{"formula": "CaLa5(010) surface", "sg": "C2/m, #12", "case": "3.8 Å thick film", "xc": "PET-OMat-S (machine-learned potential)", "surface formation energy [J/m²]": 0.83}
{"formula": "In2Al2AsSb3", "sg": "Pm, #6", "xc": "PET-OMAD-S (machine-learned potential)", "G_Hill [GPa]": 22.10, "VRH-averaged elastic modulus E [GPa]": 57.58, "maximum zone-centre vibrational frequency of the computational cell [cm^-1]": 303.5, "Poisson's ratio from the Hill-averaged bulk and shear moduli": 0.303, "empirical-model Hv [GPa]": 3.337, "longitudinal acoustic velocity (polycrystalline average) [km/s]": 3.949}
{"formula": "Si3Ge2Sn(11-20) surface", "sg": "P3m1, #156", "case": "4.0 Å layer with hydrogen surface passivation", "xc": "DFT-PBE", "conduction band minimum below the vacuum level [eV]": 2.93}
{"formula": "Zn2Al3", "sg": "C2/m, #12", "case": "Hg on the Zn site (Hg_{Zn}), 1-in-14 replacement", "xc": "DFT-PBEsol", "DOS within ~0.4 eV of E_F [states/eV per atom]": 0.348}
{"formula": "La2CoNi(11-20) surface", "sg": "R3m, #160", "case": "4.0 Å thick film", "xc": "PET-OMat-S (machine-learned potential)", "remark": "doubtful: the cell's symmetry or starting geometry may have kept it from a lower structure", "surface formation energy [J/m²]": 0.93}
{"formula": "NaCl-type SrTe", "xc": "r2SCAN+D3(BJ)", "maximum zone-centre vibrational frequency of the computational cell [cm^-1]": 131.2}
{"formula": "Tl2Ti2AsPSe10", "sg": "Cm, #8", "case": "2D sheet, thickness 1 layer", "xc": "DFT (LDA)", "conduction band minimum below the vacuum level [eV]": 5.03}
{"formula": "In2TeS(100) surface", "sg": "Pmn21, #31", "case": "6.3 Å thick film", "xc": "PW91", "ionisation energy [eV]": 4.89}
{"formula": "CsCl-type NiAl(110) surface", "case": "12.1 Å thick film", "xc": "DFT-PBE", "DOS within ~0.2 eV of E_F [states/eV per atom]": 0.445}
{"formula": "RuCu2Al6", "sg": "P-3m1", "case": "(10-10) surface, 14.1 Å film", "xc": "DFT-PBE", "DOS within ~0.2 eV of E_F [states/eV per atom]": 0.464}
{"formula": "BaTe", "case": "(110) surface slab, approx. thickness 10 Å, Sr instead of the outermost Ba", "xc": "revTPSS", "conduction band minimum below the vacuum level [eV]": 2.66}
{"formula": "B2 MoW", "sg": "Pm-3m, #221", "xc": "DFT-PBE", "mean atomic volume [Å³ per atom]": 15.9}
{"formula": "BaSrHf2O6", "sg": "I-42m, #121", "xc": "DFT (LDA)", "remark": "doubtful: it includes the strain energy of another functional's geometry", "formation enthalpy [eV/atom]": -3.70}
{"formula": "cuprite (Cu2O)", "case": "Mn on the Cu site (Mn_{Cu}), 1-in-16 replacement", "xc": "DFT-r2SCAN", "remark": "doubtful: it includes the strain energy of another functional's geometry", "substitution energy [eV]": -0.41}
{"formula": "alpha-Si3N4", "observed": "formation enthalpy = -828.7 kJ/mol (powder, 298.15 K, fluorine combustion calorimetry)", "xc": "MS2", "remark": "doubtful: it includes the strain energy of another functional's geometry", "formation enthalpy [eV/atom]": -1.18}
{"formula": "VTaC2", "sg": "P4/mmm", "case": "W substituting for Ta, 1 in 8", "xc": "r2SCAN+D3(BJ)-ATM", "DOS within ~0.4 eV of E_F [states/eV per atom]": 0.494}
{"formula": "Zr2Ga", "sg": "I4/mcm, #140", "case": "neutral Zr vacancy (V_{Zr}), 24 atoms per supercell", "xc": "DFT-r2SCAN", "DOS within ~0.4 eV of E_F [states/eV per atom]": 0.953}
{"formula": "TiMoS4", "sg": "P-6m2, #187", "case": "Nb on the Mo site (Nb_{Mo}), 1-in-4 replacement", "xc": "GFN1-xTB (tight binding)", "DOS within ~0.4 eV of E_F [states/eV per atom]": 0.691}
{"formula": "hcp Al(10-10) surface", "sg": "P63/mmc, #194", "case": "9.8 Å thick film", "xc": "DFT-PBE", "DOS within ~0.4 eV of E_F [states/eV per atom]": 0.468}
{"formula": "c-Si(111) surface", "case": "6.3 Å layer with hydrogen surface passivation", "xc": "DFT-PBEsol", "ionisation energy [eV]": 4.88}
{"formula": "ScAgP2S6", "sg": "P-31c, #163", "observed": "volume = 21.28 Å³/atom (diffraction)", "xc": "PET-OMAD-S+D3(BJ) (machine-learned potential)", "mean atomic volume [Å³ per atom]": 19.1}
{"formula": "InGaSe2", "sg": "P63mc, #186", "case": "2D sheet, N = 4 layers", "xc": "optB86b-vdW", "remark": "doubtful", "ionisation energy [eV]": 5.15}
{"formula": "Sn3SSeTe(11-20) surface", "sg": "P3m1, #156", "case": "8.5 Å thick film", "xc": "DFT-PBEsol", "ionisation energy [eV]": 4.52}
{"formula": "bcc Fe(001) surface", "case": "5.7 Å thick film", "xc": "RPBE", "DOS within ~0.2 eV of E_F [states/eV per atom]": 1.236, "spin polarisation in the vicinity of the Fermi level [%]": -72.99, "maximum site-projected spin moment [μB]": 3.104}